In2ZnSnSe4 in I-42m was studied in SevenNet-0 (machine-learned potential) (remark: without LO-TO splitting), where its ω_max(Γ) equals 220 cm-1. Within MACE-MPA-0 (machine-learned potential), Fe5Co2Ni in F222 is found to have a lowest zone-center optical phonon frequency (negative if imaginary) of 82.97 cm-1. Within HSE06 hybrid DFT, trigonal HfNiCuAl in P-3m1, #164 is found to have an enthalpy of formation of -0.50 eV atom⁻¹. Within HSE06 hybrid DFT, trigonal Gd2Pd6In in P-3m1, #164 (+1.5% strain applied along the [0001] axis) is found to have a spin polarization P close to the Fermi level of 2.54 %, a maximum local spin moment of 7.097 Bohr magnetons, a strain energy of 0.954 meV per atom and a σ (uniaxial, tension positive) of 1.028 GPa. triclinic Li4Tl2Al2Se3S5 in P1, #1 was studied in PET-MAD-S 1.6+D3(BJ) (machine-learned potential), where its cell volume per atom equals 22.5 Å3/atom. Within MACE-MPA-0 (machine-learned potential), orthorhombic Pt5Zn3 in Cmmm, #65 (+1% strain applied along the [001] axis) is found to have a cell volume per atom of 14.9 Å3/atom. hexagonal HfPdNiAl in P63mc, #186 was studied in RPA@r2SCAN, where its energy relative to the P-3m1 phase equals 13.00 meV per atom. Within HSE06 hybrid DFT, rhombohedral ZnInPS in R3m, #160 is found to have an electron band mass of 0.15 m₀. Within MACE-MPA-0 (machine-learned potential), orthorhombic TaNb11 in Immm, #71 ((010) in-plane biaxial strain of -0.5%) is found to have a strain energy of 0.570 meV per atom and a half-trace of the in-plane stress tensor (compression negative) of -1.043 GPa. Within HSE06 hybrid DFT, Cu2ZnSnS4 in Pmn21 (at 4 GPa) is found to have an a-axis lattice constant of 7.524 angstrom, a b lattice parameter of 6.545 angstrom, a cell parameter along the c axis of 6.238 angstrom, a mass density of 4.751 g cm⁻³, an average nearest-neighbor distance ⟨dNN⟩ of 2.295 angstrom and a shortest Zn nearest-neighbour distance of 2.309 angstrom. In the lab, Cu2ZnSnS4 (tetragonal, I-4) at ambient pressure shows a density of 4.49 g/cm³ (directly measured density). tetragonal TeO2 (tellurium dioxide) in P42/mbc, #135 was studied in HSE06+D3, where its cell volume per atom equals 16.2 Å3/atom. Measurements on TeO2 (P41212) find a volume of 14.66 Å³/atom (diffraction). C18H8N4O2 in P21/c (at 2 GPa) was studied in r2SCAN+D3(BJ), where its a-axis lattice constant equals 3.555 angstrom, its b lattice parameter equals 8.904 angstrom, its cell parameter along the c axis equals 17.88 angstrom, its mass density equals 1.844 g cm⁻³, its average nearest-neighbor distance ⟨dNN⟩ equals 1.190 angstrom and its shortest H nearest-neighbour distance equals 1.078 angstrom. Experiment gives C18H8N4O2 (P21/c) a = 3.893 Å (single crystal, 296 K, single-crystal X-ray diffraction, on the paper's own axes). Within HISS, orthorhombic WCoPt6 in Fmmm, #69 is found to have a density of states N(E) averaged over approximately EF ± 0.2 eV of 0.347 states/eV per atom, a spin polarization P close to the Fermi level of 1.19 % and a maximum local spin moment of 2.538 Bohr magnetons. monoclinic K2PdHg2Cl8 in C2/m, #12 ((100) in-plane biaxial strain of +3%, no out-of-plane cell relaxation) was studied in r2SCAN meta-GGA (remark: doubtful), where its electron band mass equals 1.78 m₀. Within r2SCAN meta-GGA, Rh3Co4Pt in Pmm2 is found to have a calculated E_gap of 0.00 eV. orthorhombic CO2 (carbon dioxide) in Pbcn, #60 (at 1.5 gigapascals) was studied in HSE06+D3, where its b lattice parameter equals 6.130 angstrom, its cell parameter along the c axis equals 5.705 angstrom, its mass density equals 1.800 g cm⁻³, its average nearest-neighbor distance ⟨dNN⟩ equals 1.161 angstrom, its shortest O nearest-neighbour distance equals 1.161 angstrom and its longest O–X distance (X = first-shell neighbor) equals 1.161 angstrom. Experiment gives CO2 (solid, Pa-3) at ambient pressure a density of 1.563 g/cm³ (dry ice).